| Formula | Space group | System | Method | Remark | Result | lab value |
|---|---|---|---|---|---|---|
| SrCaMg2O8 | P-1, no. 2 | - | DFT (PBEsol) | - | average electron effective mass 1.72 m_e | - |
| zabuyelite (Li2CO3) | C2/c | (001) surface, 11.2 Å film | DFT (PBEsol) | - | electron affinity 1.05 eV | - |
| KCu3S2 | C2/m | (100) surface, 19.8 Å film | DFT (PBEsol) | - | surface energy 0.53 J m⁻² | - |
| MnFe2Ni3(1 1 0) surface | Pmmm, no. 47 | 4.0 Å film | DFT (PBEsol) | - | density of electronic states g(E) within roughly 0.2 eV on either side of the Fermi level 0.879 states/eV per atom; spin polarization near EF -56.13 %; maximum spin magnetic moment on a single atom 3.562 μB | - |
| Tl | - | (0001) film, about 14 Å thick, with Cd for the outermost Tl | DFT-LDA | - | E_vac − EF 4.21 eV | - |
| GdNiSi | P4/nmm, no. 129 | - | DFT (PBEsol) | - | density of electronic states g(E) within roughly 0.2 eV on either side of the Fermi level 0.813 states/eV per atom; spin polarization near EF 13.33 %; maximum spin magnetic moment on a single atom 6.900 μB | - |
| CsMnI3 | P6_3/mmc, no. 194 | - | HSE06 hybrid DFT | - | calculated largest energy gap near the Fermi level 3.962 eV; calculated gap between the highest occupied and lowest unoccupied levels 3.962 eV; maximum spin magnetic moment on a single atom 4.514 μB | ordered moment 3.7 μB (for Mn, at a low temperature, by neutron scattering) |
| spinel CdGa2O4 | Fd-3m, no. 227 | neutral H(i) defect, 28-atom cell, from the pure elements | optB88-vdW | doubtful: it includes the strain energy of another functional's geometry | formation enthalpy 1.77 eV | - |
| Ga5NP3As | Imm2 | (100) surface, 7.5 Å film | optB88-vdW | - | valence band maximum below the vacuum level 5.15 eV | - |
| alpha-LiAlO2(11-20) surface | R-3m, no. 166 | 4.2 Å film | PBE+D3(BJ) | - | electron affinity 2.75 eV | - |
| Zn2ScInAl2O8 | C2/m, no. 12 | - | r2SCAN meta-GGA | - | volumetric mass density 5.165 g/cc; average nearest-neighbour interatomic distance 1.962 Å; a-axis length 10.39 Å; cell length b 5.884 Å; lattice parameter c 6.074 Å; angle between the a and c axes of the conventional cell 125.2 degrees | - |
| α-GeSe | Pnma, no. 62 | sheet, 1 layer | HSE06@PBE | - | valence band maximum below the vacuum level 4.75 eV | GeSe (orthorhombic layered, Pnma): ionisation energy 5.48 eV (XPS) |
| Ge3Si | P3m1, no. 156 | neutral Ge(i) defect, 36-atom cell | BLYP | - | calculated gap between the highest occupied and lowest unoccupied levels 0.000 eV | - |
| AlB5O | C2/m, no. 12 | - | DFT (PBEsol) | - | direction-averaged hole mass mh (harmonic mean) 0.364 m_e; excess enthalpy over a mechanical mixture of R-3m B6O and R-3m Al6O 152.3 meV atom⁻¹ | - |
| WMoS2Te2 | P3m1, no. 156 | neutral W(Mo) defect, 24-atom cell | HSE06@PBE | - | calculated largest energy gap near the Fermi level 0.848 eV; calculated gap between the highest occupied and lowest unoccupied levels 0.848 eV | - |
| ZrTi2O(1 0 0) surface | Cmmm, no. 65 | 11.7 Å film | DFT (PBE) | - | density of electronic states g(E) within roughly 0.2 eV on either side of the Fermi level 0.982 states/eV per atom | - |
| Pd2BiSb(11-20) surface | P-6m2, no. 187 | 6.3 Å film | DFT (PBE) | - | surface energy 0.73 J m⁻² | - |
| WMo2Si6 | - | (001) film, about 10 Å thick ({100} on the underlying tetragonal axes) | DFT (PBE) | - | calculated band gap Eg 0.00 eV | - |
| Ta2Mo2SSe7 | P3m1, no. 156 | neutral V(Ta) defect (next to 3 S and 3 Se), 36-atom cell, from the pure elements | DFT (PBEsol) | doubtful: it includes the strain energy of another functional's geometry | formation enthalpy 4.16 eV | - |
| TiSnO4 | - | (010) film, about 10 Å thick ({110} on the underlying tetragonal axes), with S for the outermost O | revPBE | - | E_vac − EF 5.56 eV | - |
| TiO2(0 0 1) surface | Pnma, no. 62 | 13.5 Å film | DFT (PBEsol) | - | valence band maximum below the vacuum level 6.65 eV | TiO2 (P42/mnm): ionisation energy 7.36 eV (single crystal, (001) face, photoelectron spectroscopy) |
| Sn3SSe5 | P3m1, no. 156 | neutral V(S) defect, 36-atom cell, from the pure elements | DFT-LDA | - | formation enthalpy 1.46 eV | - |
| In6P5Sb | Pm, no. 6 | Zn(In) defect (site 6 of 6), 1 in 12 | DFT (PBE) | - | energy of substitution 0.32 eV | - |
| Y2Sc2InN5(1 0 0) surface | C2/m, no. 12 | 9.5 Å film | DFT-LDA | doubtful: it includes the strain energy of another functional's geometry | surface energy 3.22 J m⁻² | - |
| hexagonal Y2O3 | P-3m1, no. 164 | under +1% of biaxial strain in the (0001) plane | DFT (PBE) | - | a-axis length 3.705 Å; lattice parameter c 5.838 Å | - |
| SrSi2 | R-3m, no. 166 | - | DFT (PBEsol) | - | a-axis length 3.889 Å; lattice parameter c 16.65 Å | - |
| HfZrCN(11-20) surface | P3m1, no. 156 | 9.6 Å film | DFT (PBE) | - | density of electronic states g(E) within roughly 0.2 eV on either side of the Fermi level 0.445 states/eV per atom | - |
| Ga2AlAs2Sb(1 0 0) surface | I-4m2, no. 119 | 4.2 Å film | PET-OMAD-S (machine-learned potential) | - | surface energy 0.54 J m⁻² | - |
| TiAu2(0 0 1) surface | I4/mmm, no. 139 | 12.7 Å film | r2SCAN meta-GGA | doubtful: it includes the strain energy of another functional's geometry | surface energy 1.75 J m⁻² | - |
| CdZnS2(11-20) surface | P3m1, no. 156 | 7.9 Å film | RPBE | - | electron affinity 3.76 eV | - |
| AuLi3 | Fm-3m, no. 225 | Ag(Au) defect, 1 in 8 | DFT (PBE) | - | a-axis length 6.336 Å; average nearest-neighbor distance at the 8-coordinate dopant site 2.780 Å; lattice volume change on a per-atom basis 0.831 % | - |
| K2TaNbO6 | Fm-3m, no. 225 | - | DFT (PBE) | - | ⟨ε∞⟩ 5.966; static refractive index n(0) averaged over directions 2.443; birefringence (ne − no) 0.000 | KTa0.5Nb0.5O3 (alloy): refractive index 2.275 (film, at 488 nm) |